Computed values

Compound	Space group	System	experimental value	Functional	Remark	Result
PdSO4	C2/c	at 300 K	-	r2SCAN meta-GGA	-	lattice thermal conductivity (a) 9.2 W/(m K); lattice thermal conductivity (b) 4.0 W/(m K); lattice thermal conductivity (c) 8.2 W/(m K)
K3Nb3O6(BO3)2	P31m	-	-	r2SCAN meta-GGA	signs depend on the cell's orientation	Pockels coefficient (r33) -35.8 pm/V; Pockels coefficient (r13) -6.34 pm/V; Pockels coefficient (r51) -6.03 pm/V; Pockels coefficient (r11) -1.00 pm/V
BiAsSe3	P21/m	conduction-band electrons	-	HSE06 + SOC	-	Seebeck coefficient at 600 K (doping 1e+18 per cm³) -496 μV/K; Seebeck coefficient at 600 K (doping 1e+19 per cm³) -312 μV/K; Seebeck coefficient at 600 K (doping 1e+20 per cm³) -155 μV/K; Seebeck coefficient at 600 K (doping 1e+21 per cm³) -69 μV/K
CaPd(CO3)2	R-3	at 600 K	-	r2SCAN meta-GGA	-	frequency below which heat is carried (50%) 65 cm-1; frequency below which heat is carried (90%) 174 cm-1
Na5GeP3	P21/c	-	-	r2SCAN meta-GGA	-	vibrational free energy (50 K) 33 meV/atom; vibrational free energy (100 K) 29 meV/atom; vibrational free energy (200 K) 11 meV/atom; vibrational free energy (298 K) -17 meV/atom; vibrational free energy (600 K) -147 meV/atom; vibrational free energy (1000 K) -379 meV/atom
CuPtPS2	Cmc21	holes	-	r2SCAN + SOC	The undoped crystal's own electrons and holes change the coefficient by 10 μV/K or more up to 10¹⁹ per cm³ at 300 K, up to 10¹⁹ at 600 K and up to 10²⁰ at 900 K, and the second set's often at heavier doping and lower temperature too. Those values, of which some even have their sign reversed, hang on the gap, and on giving electrons and holes the same relaxation time. r2SCAN usually makes a gap too narrow. HSE06 gives these bands a gap of 0.71 eV	Seebeck coefficient at 300 K (doping 1e+18 per cm³) 81 μV/K; Seebeck coefficient at 300 K (doping 1e+19 per cm³) 212 μV/K; Seebeck coefficient at 300 K (doping 1e+20 per cm³) 75 μV/K; Seebeck coefficient at 300 K (doping 1e+21 per cm³) 31 μV/K
ZnSnGe2O6	C2/c	-	-	r2SCAN meta-GGA	-	highest phonon frequency 944 cm-1; highest longitudinal phonon frequency at gamma 944 cm-1; mean phonon frequency 356 cm-1; Debye temperature of the mean phonon frequency 683 K; widest phonon gap 156 cm-1; zero point energy 66.2 meV/atom
half-Heusler HfRhSb	F-43m	-	-	r2SCAN meta-GGA	without LO-TO splitting	highest zone-center phonon 202 cm-1
Ni2GaSbO6	R3	-	-	r2SCAN+U	-	nearest neighbours (Ga–O) 1.93 Å; nearest neighbours (Sb–O) 1.96 Å; nearest neighbours (Ni–O) 2.03 Å
Cs3(B12H12)Cl	R-3m	conduction-band electrons	-	HSE06 + SOC	-	highest power factor over relaxation time (300 K) 4.3 ×10¹⁰ W/(m K² s); highest power factor over relaxation time (600 K) 16 ×10¹⁰ W/(m K² s); highest power factor over relaxation time (900 K) 31 ×10¹⁰ W/(m K² s)
NaBa2ReO6	Fm-3m	-	-	HSE06 hybrid DFT	-	electronic permittivity 3.88; refractive index 1.97; birefringence 0.000; reflectance below the gap 0.107; electronic polarisability 16.7 Å³ per formula unit
WSe2	P-6m2	-	WSe2 (P63/mmc): highest zone-centre phonon = 310 cm⁻¹ (resonant Raman scattering)	r2SCAN+rVV10	without LO-TO splitting	highest zone-center phonon 309 cm-1
AuInSe2	I-42m	-	-	r2SCAN+rVV10	without LO-TO splitting	highest zone-center phonon 237 cm-1
BiSiF7	P21	-	-	r2SCAN meta-GGA	signs depend on the cell's orientation	ions' part of the Pockels coefficient (r22) -2.15 pm/V; ions' part of the Pockels coefficient (r12) -1.46 pm/V; ions' part of the Pockels coefficient (r61) -0.87 pm/V; ions' part of the Pockels coefficient (r43) -0.97 pm/V; ions' part of the Pockels coefficient (r32) -0.48 pm/V; ions' part of the Pockels coefficient (r63) -0.26 pm/V
MgAlCrO4	Imma	-	-	r2SCAN+U	-	rms displacement along one axis at 0 K (Mg) 0.047 Å; rms displacement along one axis at 0 K (Al) 0.042 Å; rms displacement along one axis at 0 K (Cr) 0.035 Å; rms displacement along one axis at 0 K (O) 0.049 Å
K4CaNp3O12	Im-3m	at 300 K	-	r2SCAN meta-GGA	-	frequency below which heat is carried (50%) 71 cm-1; frequency below which heat is carried (90%) 408 cm-1
In2O3	Pbcn	hole carriers	-	HSE06 + SOC	-	highest power factor over relaxation time (300 K) 28 ×10¹⁰ W/(m K² s); highest power factor over relaxation time (600 K) 31 ×10¹⁰ W/(m K² s); highest power factor over relaxation time (900 K) 32 ×10¹⁰ W/(m K² s)
Sn2IF3	C2221	-	-	r2SCAN meta-GGA	-	mean longitudinal polar phonon 26 meV
LaPO4	Cmcm	-	-	r2SCAN meta-GGA	-	isochoric specific heat at 298 K 0.436 J/(g K)
Ba2GaSbO	P21/m	hole carriers	-	r2SCAN + SOC	The undoped crystal's own electrons and holes change the coefficient by 10 μV/K or more up to 10¹⁹ per cm³ at 600 K and up to 10²⁰ at 900 K, and the second set's often at heavier doping and lower temperature too. Those values, of which some even have their sign reversed, hang on the gap, and on giving electrons and holes the same relaxation time. r2SCAN usually makes a gap too narrow. HSE06 gives these bands a gap of 0.51 eV	Seebeck coefficient at 900 K (doping 1e+18 per cm³) -80 μV/K; Seebeck coefficient at 900 K (doping 1e+19 per cm³) 77 μV/K; Seebeck coefficient at 900 K (doping 1e+20 per cm³) 238 μV/K; Seebeck coefficient at 900 K (doping 1e+21 per cm³) 74 μV/K
RbNdP4O12	C2/c	-	-	r2SCAN meta-GGA	-	mean phonon frequency (Rb) 72 cm-1; mean phonon frequency (Nd) 142 cm-1; mean phonon frequency (P) 640 cm-1; mean phonon frequency (O) 522 cm-1
Ag2ReCl6	R-3	-	-	HSE06 hybrid DFT	-	electronic permittivity 4.14; refractive index 2.03; birefringence 0.050; reflectance below the gap 0.116; electronic polarisability 24.7 Å³ per formula unit
CuFeCr4Se8	F-43m	-	-	r2SCAN meta-GGA	-	nearest neighbours (Fe–Se) 2.40 Å; nearest neighbours (Cu–Se) 2.41 Å; nearest neighbours (Cr–Se) 2.51 Å
Ta2Ir2GaSb	I-42d	at 300 K	-	r2SCAN meta-GGA	-	lattice thermal conductivity (a) 20 W/(m K); lattice thermal conductivity (b) 20 W/(m K); lattice thermal conductivity (c) 18 W/(m K)